Calculated properties

[vdW-DF2] rhombohedral CdHg3S2Te2 in R3m, #160 (remark: without LO-TO splitting): highest zone-center phonon = 221 cm-1
[r2SCAN] trigonal HfTa2C3 in P-3m1, #164 (remark: without LO-TO splitting): highest zone-center phonon = 710 cm-1
[PBEsol] monoclinic In3GaP2Sb2 in Cm, #8, P = 3 GPa (remark: without LO-TO splitting): highest zone-center phonon = 337 cm-1
[HSE06] rhombohedral NiSnF6 in R-3, #148, uniaxial strain ∥ [0001]: -3%, transverse dimensions constant (remark: without LO-TO splitting): highest zone-center phonon = 640 cm-1
[HSE06] tetragonal YOsGe3 in I4mm, #107 (remark: without LO-TO splitting): highest zone-center phonon = 297 cm-1
[PET-MAD-S 1.6 (machine-learned potential)] rhombohedral SrAu2Al in R-3m, #166 (remark: without LO-TO splitting): highest zone-center phonon = 264 cm-1
[PBEsol] orthorhombic Cu2HgPbSe2Te2 in Fmm2, #42 (remark: without LO-TO splitting): highest zone-center phonon = 186 cm-1
[r2SCAN] rhombohedral scandium sesquisulfide (Sc2S3) in R-3c, #167 (remark: without LO-TO splitting): highest zone-center phonon = 349 cm-1
[MACE-MPA-0 (machine-learned potential)] tetragonal ZrGaAl2 in I4/mmm, #139, P = 5 GPa (remark: without LO-TO splitting): highest zone-center phonon = 306 cm-1
[PBEsol] monoclinic ScMo5 in C2/m, #12, +1.5% biaxial strain parallel to (001), zero out-of-plane strain (remark: without LO-TO splitting): highest zone-center phonon = 281 cm-1
[PBEsol] CuGeAsSe in R3m (remark: without LO-TO splitting): highest zone-center phonon = 279 cm-1
[PBEsol] monoclinic In4AlGaP2As4 in Cm, #8, ε_biax = -0.75% in the (001) plane (remark: without LO-TO splitting): highest zone-center phonon = 354 cm-1
[PBEsol] tetragonal YScSe2 in P4/mmm, #123 (remark: without LO-TO splitting): highest zone-center phonon = 239 cm-1
[HSE06] rhombohedral MnZrO3 in R-3, #148 (remark: without LO-TO splitting): highest zone-center phonon = 649 cm-1
[PBEsol] monoclinic MgGaTlSe2Te2 in C2, #5 (remark: without LO-TO splitting): highest zone-center phonon = 256 cm-1
[vdW-DF2] cubic IrCu in Pm-3m, #221 (remark: without LO-TO splitting): highest zone-center phonon = 202 cm-1
[r2SCAN] orthorhombic ordered Ge0.5Si2.5C in Pmm2, #25, uniaxial strain ε = +1.2% along [100] (remark: without LO-TO splitting): highest zone-center phonon = 668 cm-1
[PBEsol] orthorhombic ordered HgS0.75Te0.25 in Amm2, #38, with the lattice vectors of Cd4S3Te (remark: without LO-TO splitting): highest zone-center phonon = 274 cm-1
[PBEsol] tetragonal Zn2SnSiP4 in I-4, #82 (remark: without LO-TO splitting): highest zone-center phonon = 456 cm-1
[PBEsol] ScAuO in P4/nmm (remark: without LO-TO splitting): highest zone-center phonon = 577 cm-1
[SG4] hexagonal SrLi2Al3 in P6/mmm, #191 (remark: without LO-TO splitting): highest zone-center phonon = 451 cm-1
[r2SCAN+rVV10] monoclinic MoTeS4 in P2/m, #10 (remark: without LO-TO splitting): highest zone-center phonon = 317 cm-1
[PBEsol] rhombohedral CsClF6 in R-3m, #166 (remark: without LO-TO splitting): highest zone-center phonon = 604 cm-1
[MACE-MPA-0 (machine-learned potential)] CsNaPH in P3m1 (remark: without LO-TO splitting): highest zone-center phonon = 2025 cm-1
[HSE06] ilmenite-type magnesium metagermanate in R-3, #148, +3% biaxial strain parallel to (10-10), zero out-of-plane strain (remark: without LO-TO splitting): highest zone-center phonon = 685 cm-1 [observed: unstrained MgGeO3 (R-3): highest zone-centre phonon 719 cm⁻¹ (powder, 293 K, Raman spectroscopy)]
[r2SCAN] AuAlSe2 in I-42d (remark: without LO-TO splitting): highest zone-center phonon = 350 cm-1
[MACE-MPA-0 (machine-learned potential)] orthorhombic YScGe2 in Amm2, #38 (remark: without LO-TO splitting): highest zone-center phonon = 213 cm-1
[r2SCAN+D3(BJ)] rhombohedral zinc metasilicate (ZnSiO3) in R3c, #161 (remark: without LO-TO splitting): highest zone-center phonon = 854 cm-1
[r2SCAN] VPd3Se4 in P-43m, on the lattice of VNi3Se4 (remark: without LO-TO splitting): highest zone-center phonon = 287 cm-1
[PET-OMat-S (machine-learned potential)] cubic Ba2TlTaO6 in Fm-3m, #225 (remark: without LO-TO splitting): highest zone-center phonon = 767 cm-1
[r2SCAN] tetragonal ZrPtCu2 in P4/mmm, #123 (remark: without LO-TO splitting): highest zone-center phonon = 206 cm-1
[HSE06] hexagonal ordered Hf2In0.5Al0.5 in P-6m2, #187 (remark: without LO-TO splitting): highest zone-center phonon = 273 cm-1